Calculated properties

Q: What does GGA-PBEsol give for La_Ba in hexagonal BaHSI (P6_3mc) (1 out of 8)?
A: The length of lattice vector a is 5.122 angstrom, the lattice parameter c is 10.96 angstrom, the avg. dopant–NN distance (3 neighbors) is 2.892 angstrom and the relative change in volume per atom is -3.748 %.

Task: estimate the HSE result for monoclinic In2PAs (Cm).
Answer: length of lattice vector a 14.07 angstrom, lattice constant b 4.246 angstrom, lattice parameter c 7.352 angstrom, density 5.151 g/cm³, mean nearest-neighbor separation 2.578 angstrom and cell angle beta (conventional cell) 100.1 degrees

Q: What does r²SCAN+D3(BJ) give for Cl_Se (site 3 of 7) in trigonal In2Ga6Se7S (P3m1) (1 out of 21)?
A: The length of lattice vector a is 3.800 angstrom, the lattice parameter c is 32.50 angstrom, the avg. dopant–NN distance (3 neighbors) is 2.570 angstrom and the relative change in volume per atom is 0.070 %.

Q: What does r²SCAN give for Zr_Ti in monoclinic TiMoGe4 (C2/m) (1 out of 6)?
A: The length of lattice vector a is 9.032 angstrom, the lattice constant b is 3.321 angstrom, the lattice parameter c is 6.755 angstrom, the avg. dopant–NN distance (10 neighbors) is 2.813 angstrom and the relative change in volume per atom is 1.336 %.

Task: estimate the r²SCAN result for tetragonal MnRhAsO (P4/nmm).
Answer: length of lattice vector a 3.954 angstrom and lattice parameter c 8.917 angstrom

Q: What does r²SCAN give for Ge substituting for Ga in MnAu2Ga (Fm-3m) (1 in 8)?
A: The length of lattice vector a is 6.421 angstrom, the avg. dopant–NN distance (8 neighbors) is 2.840 angstrom and the relative change in volume per atom is 0.664 %.

Task: estimate the r²SCAN result for Ge2Bi2Se5 (Cm).
Answer: length of lattice vector a 12.95 angstrom, lattice constant b 5.792 angstrom, lattice parameter c 9.104 angstrom, density 6.273 g/cm³, mean nearest-neighbor separation 2.649 angstrom and cell angle beta (conventional cell) 132.0 degrees

Q: What does r²SCAN give for Sn_In in tetragonal LaPd6In (P4/mmm) (1 out of 4)?
A: The length of lattice vector a is 4.139 angstrom, the lattice parameter c is 8.075 angstrom, the avg. dopant–NN distance (12 neighbors) is 2.841 angstrom and the relative change in volume per atom is 0.018 %.

Task: estimate the r²SCAN result for S_P in NiAs-type AlP (1 out of 24).
Answer: length of lattice vector a 3.588 angstrom, lattice parameter c 5.742 angstrom, avg. dopant–NN distance (6 neighbors) 2.577 angstrom and relative change in volume per atom 0.098 %

Task: estimate the r²SCAN result for F_O (6-fold site) in orthorhombic RbSr2BiO5 (Immm) (1 out of 20).
Answer: length of lattice vector a 4.291 angstrom, lattice constant b 6.338 angstrom, lattice parameter c 11.65 angstrom, avg. dopant–NN distance (2 neighbors) 2.224 angstrom and relative change in volume per atom 2.114 %

Q: What does r²SCAN give for Sb_Sn in tetragonal SnS2 (I-42d) (1 out of 10)?
A: The length of lattice vector a is 5.926 angstrom, the lattice parameter c is 9.942 angstrom, the avg. dopant–NN distance (4 neighbors) is 2.510 angstrom and the relative change in volume per atom is 1.056 %.

Q: What does GGA-PBEsol give for Co_Pt in orthorhombic PtAgF4 (Fmmm) (1 out of 4)?
A: The length of lattice vector a is 8.009 angstrom, the lattice constant b is 7.950 angstrom, the lattice parameter c is 10.44 angstrom, the avg. dopant–NN distance (4 neighbors) is 1.769 angstrom and the relative change in volume per atom is -1.481 %.

Task: estimate the r²SCAN result for Ge substituting for Sb in Hf4AlC2Sb (P-6m2) (1 in 4).
Answer: length of lattice vector a 3.311 angstrom, lattice parameter c 14.05 angstrom, avg. dopant–NN distance (12 neighbors) 3.126 angstrom and relative change in volume per atom -1.073 %

Q: What does r²SCAN give for orthorhombic Hf3Mo2Pd (Cmmm)?
A: The length of lattice vector a is 4.747 angstrom, the lattice constant b is 13.81 angstrom, the lattice parameter c is 3.302 angstrom, the density is 12.79 g/cm³, the mean nearest-neighbor separation is 2.821 angstrom and the closest atom–atom distance is 2.811 angstrom.

Q: What does r²SCAN give for Rh_Pt in orthorhombic HfZr2Pt4Sb4 (Fmm2) (1 out of 12)?
A: The length of lattice vector a is 8.987 angstrom, the lattice constant b is 8.987 angstrom, the lattice parameter c is 12.56 angstrom, the avg. dopant–NN distance (7 neighbors) is 2.687 angstrom and the relative change in volume per atom is -0.244 %.

Task: estimate the r²SCAN result for Cr substituting for Ag in delafossite AgInO2 (R-3m) (25% Cr).
Answer: length of lattice vector a 3.286 angstrom, lattice parameter c 18.86 angstrom, avg. dopant–NN distance (2 neighbors) 1.994 angstrom and relative change in volume per atom -0.398 %

Task: estimate the r²SCAN result for zinc-blende HgS.
Answer: length of lattice vector a 5.929 angstrom
In the lab, HgS (F-43m) shows a = 5.851 Å (zinc blende, 298 K).

Q: What does r²SCAN give for Al_C in monoclinic CSiO4 (P2_1) (1 out of 4)?
A: The length of lattice vector a is 4.612 angstrom, the lattice constant b is 4.645 angstrom, the lattice parameter c is 6.322 angstrom, the avg. dopant–NN distance (4 neighbors) is 1.740 angstrom and the relative change in volume per atom is 14.66 %.

Task: estimate the r²SCAN result for orthorhombic Y6Co2Zn (Immm).
Answer: length of lattice vector a 9.277 angstrom, lattice constant b 9.631 angstrom and lattice parameter c 9.808 angstrom

Task: estimate the r²SCAN result for Ga_Zn (site 2 of 3) in trigonal Cd3Zn3Se5Te (P3m1) (1 out of 12).
Answer: length of lattice vector a 4.232 angstrom, lattice parameter c 20.83 angstrom, avg. dopant–NN distance (4 neighbors) 2.582 angstrom and relative change in volume per atom 0.757 %

Q: What does r²SCAN give for tetragonal Ba2FeGe2O7 (P-42_1m)?
A: The length of lattice vector a is 8.510 angstrom and the lattice parameter c is 5.482 angstrom.
Experiment gives it a = 8.475, c = 5.496 Å (melilite type, X-ray diffraction).

Task: estimate the r²SCAN result for tetragonal TaCo3 (I4/mmm).
Answer: length of lattice vector a 3.608 angstrom and lattice parameter c 7.434 angstrom

Task: estimate the r²SCAN result for tetragonal Mg5In4Al (P4/mmm).
Answer: length of lattice vector a 3.198 angstrom, lattice parameter c 21.46 angstrom, density 4.598 g/cm³, mean nearest-neighbor separation 3.098 angstrom and closest atom–atom distance 3.003 angstrom

Task: estimate the HSE result for orthorhombic BiInO3 (Pnma).
Answer: length of lattice vector a 6.036 angstrom, lattice constant b 8.104 angstrom, lattice parameter c 5.588 angstrom, density 9.034 g/cm³, mean nearest-neighbor separation 2.176 angstrom and closest atom–atom distance 2.168 angstrom
Experiment gives BiInO3 (Pnma) a = 5.955, b = 8.386, c = 5.602 Å (diffraction, on the paper's own axes).

Q: What does r²SCAN give for orthorhombic HfMnInS3 (Cmcm) (remark: not the ground state)?
A: The length of lattice vector a is 3.693 angstrom, the lattice constant b is 13.85 angstrom and the lattice parameter c is 9.984 angstrom.

Q: What does GGA-PBEsol give for Al_Co (site 3 of 4) in tetragonal CoFe (P4mm) (1 out of 16)?
A: The length of lattice vector a is 2.802 angstrom, the lattice parameter c is 11.23 angstrom, the avg. dopant–NN distance (8 neighbors) is 2.474 angstrom and the relative change in volume per atom is 0.429 %.

Task: estimate the r²SCAN result for S substituting for O in Sc9In3O2 (P-3m1) (1 in 4).
Answer: length of lattice vector a 6.396 angstrom, lattice parameter c 7.860 angstrom, avg. dopant–NN distance (6 neighbors) 2.408 angstrom and relative change in volume per atom 4.013 %

Task: estimate the r²SCAN result for orthorhombic KNaC2 (Pnma).
Answer: length of lattice vector a 7.356 angstrom, lattice constant b 5.471 angstrom and lattice parameter c 7.598 angstrom
In the lab, it shows a = 7.397, b = 5.422, c = 7.737 Å (295 K, powder XRD, on the paper's own axes).

Task: estimate the r²SCAN result for Bi_Sn (6-fold site) in a sheet of Sn2O3 (1 out of 12).
Answer: length of lattice vector a 3.267 angstrom, lattice constant b 15.02 angstrom, geometric thickness (center to center of the outermost atoms) 5.060 angstrom, avg. dopant–NN distance (6 neighbors) 2.354 angstrom and relative variation of the area per atom 1.999 %

Q: What does r²SCAN give for Rh_Pt in tetragonal Pt2CuAl (P4/mmm) (1 out of 16)?
A: The length of lattice vector a is 3.968 angstrom, the lattice parameter c is 3.482 angstrom, the avg. dopant–NN distance (12 neighbors) is 2.680 angstrom and the relative change in volume per atom is -0.342 %.

Q: What does r²SCAN give for orthorhombic CsRbPdSe2 (Imm2)?
A: The length of lattice vector a is 3.836 angstrom, the lattice constant b is 7.809 angstrom, the lattice parameter c is 10.45 angstrom, the density is 5.123 g/cm³, the mean nearest-neighbor separation is 2.937 angstrom and the closest atom–atom distance is 2.511 angstrom.

Q: What does r²SCAN give for Bi_Te in orthorhombic Zn4Se3Te (Amm2) (1 out of 4)?
A: The length of lattice vector a is 4.045 angstrom, the lattice constant b is 8.215 angstrom, the lattice parameter c is 11.68 angstrom, the avg. dopant–NN distance (4 neighbors) is 2.628 angstrom and the relative change in volume per atom is 0.413 %.